NbN (space group P63mc) by DFT-PBEsol -> lattice constant a 3.150 Å, lattice constant c 5.955 Å, density 6.938 g/cm³, mean distance to the nearest neighbour 1.965 Å [experimental value: NbN (phase not stated): density = 8.4 g/cm³ (298 K)]
BST 50/50 (space group Amm2), +0.5% biaxial strain in the (010) plane by DFT-PBEsol -> lattice constant a 7.885 Å, lattice constant b 5.574 Å, lattice constant c 5.629 Å, density 5.593 g/cm³, mean distance to the nearest neighbour 2.064 Å, shortest distance from Ti to its first shell of neighbours 1.876 Å
Ge$_3$Si$_2$Sn (space group P3m1), -2% uniaxial strain along [0001] by DFT-PBEsol -> lattice constant a 4.071 Å, lattice constant c 9.770 Å, density 4.651 g/cm³, mean distance to the nearest neighbour 2.419 Å, shortest distance from Sn to its first shell of neighbours 2.547 Å, longest distance from Sn to its first shell of neighbours 2.607 Å
AsCaIMg (space group Pmm2), +1.5% biaxial strain in the (001) plane by DFT-PBEsol -> lattice constant a 4.566 Å, lattice constant b 4.784 Å, lattice constant c 6.603 Å, density 3.065 g/cm³, mean distance to the nearest neighbour 2.731 Å, shortest distance from I to its first shell of neighbours 3.066 Å
As$_4$CdIn$_4$S (space group R3m) by DFT-r2SCAN -> lattice constant a 4.296 Å, lattice constant c 52.49 Å, density 5.363 g/cm³, mean distance to the nearest neighbour 2.602 Å, shortest distance from As to its first shell of neighbours 2.606 Å, longest distance from As to its first shell of neighbours 2.661 Å
Cr$_3$O$_{12}$W (space group Pm) by rev-vdW-DF2 -> lattice constant a 4.045 Å, lattice constant b 3.522 Å, lattice constant c 13.48 Å, density 4.598 g/cm³, mean distance to the nearest neighbour 1.687 Å, β of the conventional cell 90.24 °
Pb2AsNbO6 (space group Pmm2) by DFT-PBEsol -> lattice constant a 4.024 Å, lattice constant b 8.116 Å, lattice constant c 4.406 Å, density 7.825 g/cm³, mean distance to the nearest neighbour 1.997 Å
Al$_2$As$_2$InN (space group I$\bar{4}$m2) by DFT-PBE -> lattice constant a 3.862 Å, lattice constant c 15.81 Å, density 4.687 g/cm³, mean distance to the nearest neighbour 2.277 Å
MnO (space group R-3m) by DFT-PBE -> lattice constant a 3.185 Å, lattice constant c 7.455 Å, density 5.396 g/cm³, mean distance to the nearest neighbour 2.219 Å, shortest distance from Mn to its first shell of neighbours 2.219 Å, longest distance from Mn to its first shell of neighbours 2.219 Å [experimental value: a = 4.45 Å (NaCl type, rhombohedrally distorted); MnO (Fm-3m): density = 5.3 g/cm³]
AgGaY$_2$ (space group P4/mmm), at 6 GPa by DFT-PBEsol -> lattice constant a 3.401 Å, lattice constant c 7.234 Å, density 7.052 g/cm³, mean distance to the nearest neighbour 3.000 Å, shortest distance from Ag to its first shell of neighbours 3.028 Å, longest distance from Ag to its first shell of neighbours 3.028 Å
AlSb$_2$Sc (space group R3m) by DFT-PBE -> lattice constant a 4.457 Å, lattice constant c 22.98 Å, density 3.975 g/cm³, mean distance to the nearest neighbour 2.735 Å
AlC$_2$CuO$_6$ (space group R$\bar{3}$), -1.5% biaxial strain in the (0001) plane by DFT-PBEsol -> lattice constant a 4.505 Å, lattice constant c 15.13 Å, density 3.945 g/cm³, mean distance to the nearest neighbour 1.441 Å, shortest distance from Cu to its first shell of neighbours 2.216 Å, longest distance from Cu to its first shell of neighbours 2.216 Å
WMo3 (space group P2/m), +1.5% biaxial strain in the (001) plane by DFT-PBEsol -> lattice constant a 2.761 Å, lattice constant b 4.500 Å, lattice constant c 5.142 Å, density 12.47 g/cm³, mean distance to the nearest neighbour 2.685 Å, shortest distance from Mo to its first shell of neighbours 2.683 Å
monostrontium ruthenate (space group I4/mcm), +1.2% biaxial strain in the (001) plane by DFT-PBE -> lattice constant a 5.621 Å, lattice constant c 7.956 Å, density 6.255 g/cm³, mean distance to the nearest neighbour 2.118 Å, shortest distance from Sr to its first shell of neighbours 2.582 Å, longest distance from Sr to its first shell of neighbours 3.063 Å [experimental value: unstrained SrRuO3 (orthorhombic, Pnma): density = 6.484 g/cm³]
magnesium germanium nitride (space group P3m1) by DFT-PBEsol -> lattice constant a 3.209 Å, lattice constant c 5.369 Å, density 4.333 g/cm³, mean distance to the nearest neighbour 1.875 Å, shortest distance from Mg to its first shell of neighbours 1.987 Å, longest distance from Mg to its first shell of neighbours 2.148 Å [experimental value: MgGeN2 (Pna21): density = 4.41 g/cm³ (X-ray density, X-ray powder diffraction)]
Ir$_3$O$_8$Ru (space group C2/m) by DFT-r2SCAN -> lattice constant a 9.000 Å, lattice constant b 6.324 Å, lattice constant c 4.501 Å, density 10.45 g/cm³, mean distance to the nearest neighbour 1.960 Å, β of the conventional cell 90.05 °
C$_2$Ni$_3$Ru$_3$Sc$_2$ (space group P$\bar{4}$m2), -2% biaxial strain in the (001) plane by DFT-PBE -> lattice constant a 3.893 Å, lattice constant c 8.127 Å, density 7.998 g/cm³, mean distance to the nearest neighbour 2.122 Å, shortest distance from Ru to its first shell of neighbours 1.950 Å, longest distance from Ru to its first shell of neighbours 2.136 Å
Ti2HfCN2 (space group Immm), -0.8% biaxial strain in the (100) plane by DFT-PBEsol -> lattice constant a 3.080 Å, lattice constant b 4.355 Å, lattice constant c 9.097 Å, density 8.552 g/cm³, mean distance to the nearest neighbour 2.152 Å, shortest distance from N to its first shell of neighbours 2.152 Å
wurtzite CdTe (space group P63mc) by DFT-PBEsol -> lattice constant a 4.585 Å, lattice constant c 7.519 Å, density 5.822 g/cm³, mean distance to the nearest neighbour 2.811 Å [experimental value: a = 4.57, c = 7.47 Å, density = 5.9 g/cm³ (wurtzite, 300 K)]
AgCu2In (space group F-43m), at 6 GPa by DFT-r2SCAN -> lattice constant a 6.179 Å, density 9.847 g/cm³, mean distance to the nearest neighbour 2.676 Å, shortest distance from Cu to its first shell of neighbours 2.676 Å, longest distance from Cu to its first shell of neighbours 2.676 Å, change in volume -4.515 %
HfZrGe2O8 (space group C2/m), +0.5% uniaxial strain along [010] by DFT-PBE -> lattice constant a 9.393 Å, lattice constant b 6.194 Å, lattice constant c 4.698 Å, density 6.599 g/cm³, mean distance to the nearest neighbour 1.962 Å, shortest distance from Hf to its first shell of neighbours 2.058 Å
MoSi2-type CuHf$_2$, +0.8% biaxial strain in the (001) plane by DFT-r2SCAN -> lattice constant a 3.185 Å, lattice constant c 11.04 Å, density 12.47 g/cm³, mean distance to the nearest neighbour 2.835 Å, shortest distance from Cu to its first shell of neighbours 2.835 Å, longest distance from Cu to its first shell of neighbours 3.185 Å [experimental value: unstrained CuHf2 (C11b, I4/mmm): a = 3.164, c = 11.153 Å]
FeO$_4$PTl (space group C2/c) by PBE+U -> lattice constant a 6.564 Å, lattice constant b 7.686 Å, lattice constant c 17.98 Å, β of the conventional cell 90.30 °
Ge8SSe7 (space group Cm), +1.6% biaxial strain in the (001) plane by rev-vdW-DF2 -> lattice constant a 8.928 Å, lattice constant b 7.841 Å, lattice constant c 10.85 Å, density 5.097 g/cm³, mean distance to the nearest neighbour 2.554 Å, shortest distance from S to its first shell of neighbours 2.446 Å
titanium(IV) oxide (space group Pnma), +2% biaxial strain in the (010) plane by DFT-PBE -> lattice constant a 6.100 Å, lattice constant b 3.712 Å, lattice constant c 9.246 Å, density 2.534 g/cm³, mean distance to the nearest neighbour 1.850 Å, shortest distance from Ti to its first shell of neighbours 1.803 Å [experimental value: unstrained TiO2 (phase not stated): density = 4.28 g/cm³ (300 K)]
Ni2GeSi (space group P21/m), -1% biaxial strain in the (001) plane by DFT-PBEsol -> lattice constant a 5.186 Å, lattice constant b 3.339 Å, lattice constant c 11.39 Å, density 7.343 g/cm³, mean distance to the nearest neighbour 2.286 Å, shortest distance from Ni to its first shell of neighbours 2.258 Å
yttrium titanium oxysulfide (space group I4/mmm), at 4 GPa by DFT-PBEsol -> lattice constant a 3.727 Å, lattice constant c 22.45 Å, density 4.447 g/cm³, mean distance to the nearest neighbour 2.127 Å, shortest distance from O to its first shell of neighbours 1.789 Å, longest distance from O to its first shell of neighbours 1.922 Å [experimental value: Y2Ti2O5S2 (I4/mmm) at ambient pressure: a = 3.77, c = 22.806 Å (powder diffraction)]
TiVO4 (space group P-421m) by DFT-PBE -> lattice constant a 4.612 Å, lattice constant c 5.837 Å, density 4.355 g/cm³, mean distance to the nearest neighbour 1.904 Å
C$_2$Ge$_3$Si$_5$ (space group I$\bar{4}$m2), +3% biaxial strain in the (001) plane by DFT-PBE -> lattice constant a 3.678 Å, lattice constant c 25.44 Å, density 3.690 g/cm³, mean distance to the nearest neighbour 2.189 Å, shortest distance from Si to its first shell of neighbours 2.081 Å, longest distance from Si to its first shell of neighbours 2.348 Å
Eu$_2$Ge$_3$Si$_2$Y (space group Fdd2) by PBE+U -> lattice constant a 6.044 Å, lattice constant b 18.06 Å, lattice constant c 13.84 Å
CuZr (space group Pm$\bar{3}$m) by DFT-r2SCAN -> lattice constant a 3.255 Å, density 7.454 g/cm³, mean distance to the nearest neighbour 2.819 Å, shortest distance from Zr to its first shell of neighbours 2.819 Å, longest distance from Zr to its first shell of neighbours 2.819 Å [experimental value: a = 3.256 Å (reference value quoted for comparison with XRD); CuZr (amorphous, metallic glass): density = 7.33 g/cm³]
stannic selenide, free-standing 2D crystal by DFT-PBEsol -> lattice constant a 3.803 Å, mean distance to the nearest neighbour 2.709 Å, height between the outermost atoms 3.174 Å